| Compound | Symmetry | System | Functional | Calculated band gap [eV] | experimental value |
|---|---|---|---|---|---|
| ordered W₀.₅Mo₀.₅SSe | Pm, #6 | (001) biaxial strain, ε∥ = +3%, ε⊥ = 0 | r2SCAN | 0.61 | W0.5Mo0.5SSe (alloy, P63/mmc): optical gap 1.74 eV (nanostructure, UV-Vis absorbance) |